Calculated properties

With r²SCAN with the gap of HSE06, with independent particles, we obtain for high-temperature clinoenstatite (MgO3Si) a film k at 365 nm of 0.00 and a refractive index n of the film at 365 nm of 1.64.
Calculations on rhombohedral COZr2 in R-3m, rhombohedral with r2SCAN yield a magnetic moment of 0.00 Bohr magnetons per atom.
With Boltzmann equation in the hybrid HSE06, we obtain for tetragonal AgIn5Te8 (silver indium telluride) in P-42m, tetragonal (temperature: 300) a direction-averaged lattice thermal conductivity κ_lat at 300 K from the HSE06 phonon BTE of 2.07 W/mK, a HSE06-BTE phonon thermal conductivity at 300 K, minimised over all directions of 1.28 W/mK, a ratio of κL along the most conductive direction to that along the least conductive at 300 K (Boltzmann transport, HSE06) of 1.93, a mean relative phonon linewidth at 300 K (BTE, HSE06) of 1.54 % and a coherence fraction κC/κL at 300 K (HSE06, BTE) of 3.84 %. Experiment gives it a thermal conductivity of 1.08 W/(m K) (polycrystal, 295 K, laser flash).
With HSE06, we obtain for Ti2GeO6 in Ibam a theoretical E_gap of 5.67 eV.
Calculations on the (10-10) surface of Pt2Si3 in P63/mmc with r2SCAN yield a WF of 4.93 eV.
Calculations on defect chalcopyrite ZnGa2Te4 in I-4 with r²SCAN+rVV10 yield a lattice contribution to the thermal conductivity along a at 300 K (Boltzmann transport, r2SCAN functional) of 5.39 W/mK, a κ_lat,b (300 K, BTE, r2SCAN) of 5.39 W/mK, a c-axis lattice thermal conductivity at 300 K from the Boltzmann transport equation with r2SCAN of 5.97 W/mK, a MFP below which phonons contribute 50% of κ_lat at 300 K (r²SCAN, BTE) of 89.5 nm, an isotropic average of the lattice thermal conductivity tensor at 300 K without isotopic disorder (phonon Boltzmann equation, r2SCAN meta-GGA) of 5.72 W/mK and a four-phonon contribution to the total scattering rate of heat-carrying phonons at 300 K (BTE, r2SCAN) of 7.9 %.
Calculations on monoclinic BiCaLaO6Sr in P21, monoclinic with an optimally tuned hybrid (PBE-based) yield a tuned short-range Fock exchange fraction α of 22.6 % and a spread Ω of the Wannier function used in the optimal tuning of 1.68 Å².
Calculations on Sc2In3 in P4/m with PBEsol yield a shear modulus G of 41 GPa and an elastic modulus of 103 GPa.
Calculations on monoclinic In2SeTe2 in Cc, monoclinic with a calculation of effective masses (r²SCAN on HSE06's structure, without spin-orbit coupling) yield an electron density-of-states effective mass of 0.18 mₑ, a hole density-of-states effective mass of 2.01 mₑ, an average hole effective mass of 0.83 mₑ, a minimum interband spacing to the next-higher band over near-edge electron states of 0.25 eV, a lightest principal electron mass of 0.17 mₑ and a heaviest principal electron mass of 0.20 mₑ.
Calculations on the (211) face of orthorhombic ScFe4Si2 (scandium iron silicide) in Pnnm, orthorhombic with r2SCAN yield a WF of 4.27 eV.
With r2SCAN, we obtain for the (001) face of monoclinic Ti2NbC (titanium niobium carbide) in C2/m, monoclinic a γ_surf of 2.22 J/m^2.
Calculations on ε-FeSi in P213 with time-dependent r²SCAN yield an energy loss at the strongest EEL peak by time-dependent density functional theory of 23.9 eV.
With PBEsol+DMFT at 600 K with no U on the anions, we obtain for trigonal MnO6PdS in P-31c, trigonal an optical absorption edge of the insulator at α = 5 μm⁻¹ from dynamical mean-field theory of 1.7 eV, an absorption coefficient at a wavelength of 633 nm from dynamical mean-field theory of 26.1 per μm, a DMFT reflectance at 633 nm of 36 %, a theoretical paramagnetic bandgap Eg in the dynamical mean-field theory optics calculation of 1.7 eV and a share of incident solar energy absorbed by a 200 nm thin film in DMFT of 50.2 %.
With r²SCAN+rVV10, we obtain for triclinic InPO4·H2O in P-1, triclinic an average volume per atom of 10.1 Å³/atom. Experimentally, it has a volume of 10.28 Å³/atom (diffraction).
With derived from AMSET without the carriers' screening of phonons (r²SCAN's bands fitted to HSE06's, with spin-orbit coupling), and from the phonons' Boltzmann equation (r²SCAN+rVV10), we obtain for half-Heusler ScNiBi in F-43m a peak n-type ZT at 300 K with the calculated lattice thermal conductivity of 0.155.
Calculations on tetragonal InAlSe2 (indium aluminum selenide) in I4/mcm, tetragonal with HSE06 yield a theoretical E_gap of 0.23 eV.